Calculated properties

| crystal | symmetry | case | experiment | theory | remark | result |
|---|---|---|---|---|---|---|
| GaInO3 II | - | neutral antisite gallium on the indium sublattice (Ga_In), supercell size: 30 atoms | undoped GaInO3 (β-Ga2O3 type, C2/m): band gap = 3.3 eV (approximate) | HSE06@PBE | - | calculated largest energy gap near the Fermi level 3.051 eV; calculated energy of the lowest unoccupied state relative to the highest occupied state 3.051 eV |
| GeO8Si2Ti | #71 | fluorine substituting for oxygen (F_O) (next to 2 Si and 1 Ti), on 1 of 24 sublattice sites | - | PBEsol | - | calculated largest energy gap near the Fermi level 1.763 eV; calculated energy of the lowest unoccupied state relative to the highest occupied state 0.000 eV |
| tetragonal HfO2 | - | neutral vacant hafnium site (Va_Hf), supercell size: 24 atoms | undoped HfO2 (phase not stated): band gap = 5.9 eV | HSE06@PBE | - | calculated largest energy gap near the Fermi level 3.535 eV; calculated energy of the lowest unoccupied state relative to the highest occupied state 1.533 eV; net μ_spin per cell 4 μ_B; largest local spin magnetic moment μ_spin 0.413 μ_B |
| BiSb3Se3Te3 | #8 | neutral vacant selenium site (Va_Se) (next to 3 Sb), supercell size: 30 atoms | - | PBE0@PBE | - | calculated largest energy gap near the Fermi level 0.968 eV; calculated energy of the lowest unoccupied state relative to the highest occupied state 0.968 eV |
| CdSSeZn | #156 | neutral vacant selenium site (Va_Se), supercell size: 36 atoms | Cd0.5Zn0.5S0.5Se0.5 (wurtzite, P63mc): band gap = 2.43 eV (film, 300 K, optical transmission) | HSE06@PBE | - | calculated largest energy gap near the Fermi level 2.515 eV; calculated energy of the lowest unoccupied state relative to the highest occupied state 2.515 eV |
| CSi | #44 | nitrogen substituting for carbon (N_C), doped with 25% nitrogen and biaxially strained by +2.25% in the (110) plane | undoped CSi (phase not stated): band gap = 3.2 eV | PBE | - | calculated largest energy gap near the Fermi level 1.085 eV; calculated energy of the lowest unoccupied state relative to the highest occupied state 0.000 eV |
| CdO3Sn | #12 | - | CdO3Sn (Pnma): band gap = 3.0 eV (powder) | r²SCAN | - | calculated largest energy gap near the Fermi level 1.338 eV; calculated energy of the lowest unoccupied state relative to the highest occupied state 1.338 eV |
| Al5GaN6 | #157 | oxygen substituting for nitrogen (O_N) (site 3 of 3), 16.7% O substitution | - | HSE03 | doubtful: the moment doesn't fit the electron count, so bands are partly filled on this k-mesh | calculated largest energy gap near the Fermi level 3.700 eV; calculated energy of the lowest unoccupied state relative to the highest occupied state 0.000 eV; net μ_spin per cell 0.848 μ_B; largest local spin magnetic moment μ_spin 0.038 μ_B |
| InGaSe2 | P-6m2 | - | - | HSE06 | - | calculated largest energy gap near the Fermi level 1.218 eV; calculated energy of the lowest unoccupied state relative to the highest occupied state 1.218 eV |
| Al6SSe3Te2 | - | antimony substituting for selenium (Sb_Se) (site 2 of 2) in a sheet, on 1 of 9 sublattice sites | - | PBE+D3 | - | calculated largest energy gap near the Fermi level 1.249 eV; calculated energy of the lowest unoccupied state relative to the highest occupied state 0.397 eV |
| GaInTe2 | #156 | - | - | r²SCAN | - | calculated largest energy gap near the Fermi level 0.633 eV; calculated energy of the lowest unoccupied state relative to the highest occupied state 0.633 eV |
| CoF11NaZr2 | #12 | oxygen substituting for fluorine (O_F) (site 5 of 5), 9.09% O substitution | - | PBE | - | calculated largest energy gap near the Fermi level 2.817 eV; calculated energy of the lowest unoccupied state relative to the highest occupied state 0.000 eV |
| α-CdO4S | - | indium substituting for cadmium (In_Cd), on 1 of 4 sublattice sites | - | AM05+U | - | calculated largest energy gap near the Fermi level 1.710 eV; calculated energy of the lowest unoccupied state relative to the highest occupied state 0.000 eV |
| SSeZn2 | #160 | lithium substituting for zinc (Li_Zn) (next to 3 S and 1 Se), on 1 of 14 sublattice sites | - | PBEsol | - | calculated largest energy gap near the Fermi level 1.708 eV; calculated energy of the lowest unoccupied state relative to the highest occupied state 0.000 eV |
| β-Ge3N4 | - | aluminum substituting for germanium (Al_Ge), on 1 of 12 sublattice sites | - | PBE | doubtful: the moment doesn't fit the electron count, so bands are partly filled on this k-mesh | calculated largest energy gap near the Fermi level 1.864 eV; calculated energy of the lowest unoccupied state relative to the highest occupied state 0.000 eV |
| Sn2GeSiO8 | Cmm2 | neutral Sn vacancy (site 1 of 2), 24-atom cell | - | WC | - | calculated largest energy gap near the Fermi level 1.722 eV; calculated energy of the lowest unoccupied state relative to the highest occupied state 0.000 eV |
| theta-Al2O3 | #12 | - | band gap = 7.4 eV (θ) | HSE06@PBE | - | calculated largest energy gap near the Fermi level 6.708 eV; calculated energy of the lowest unoccupied state relative to the highest occupied state 6.708 eV |
| 2H-MoS2 | #194 | bismuth substituting for molybdenum (Bi_Mo), (0001)-oriented, in-plane biaxial strain of +1%, 1 of 8 sites doped | - | HSE03 | - | calculated largest energy gap near the Fermi level 0.225 eV; calculated energy of the lowest unoccupied state relative to the highest occupied state 0.000 eV; largest local spin magnetic moment μ_spin 0.253 μ_B |
| Cl5KSn2 | #69 | neutral lithium at an interstitial site (Li_i), supercell size: 32 atoms | - | PBEsol0 | - | calculated largest energy gap near the Fermi level 2.350 eV; calculated energy of the lowest unoccupied state relative to the highest occupied state 1.826 eV; net μ_spin per cell 1 μ_B; largest local spin magnetic moment μ_spin 0.339 μ_B |
| Al2Ga3InN6 | #156 | - | - | PBE0@PBE | - | calculated largest energy gap near the Fermi level 2.985 eV; calculated energy of the lowest unoccupied state relative to the highest occupied state 2.985 eV |
| wurtzite TeZn | - | - | TeZn (P63mc): band gap = 2.3 eV (nanostructure, micro-photoluminescence of single nanowires at room temperature) | PBE0 | - | calculated largest energy gap near the Fermi level 3.124 eV; calculated energy of the lowest unoccupied state relative to the highest occupied state 3.124 eV |
| defect chalcopyrite Al2Se4Zn | - | neutral vacant zinc site (Va_Zn), supercell size: 35 atoms | undoped Al2Se4Zn (I-4): band gap = 3.5 eV (single crystal, 298 K) | PBE+D3 | - | calculated largest energy gap near the Fermi level 2.034 eV; calculated energy of the lowest unoccupied state relative to the highest occupied state 0.000 eV |
| CdMgSe2Te2Zn2 | #35 | neutral antisite magnesium on the zinc sublattice (Mg_Zn), supercell size: 32 atoms | - | revPBE | - | calculated largest energy gap near the Fermi level 1.094 eV; calculated energy of the lowest unoccupied state relative to the highest occupied state 1.094 eV |
| Mg3O4Zn | #221 | - | - | LDA | - | calculated largest energy gap near the Fermi level 2.275 eV; calculated energy of the lowest unoccupied state relative to the highest occupied state 2.275 eV |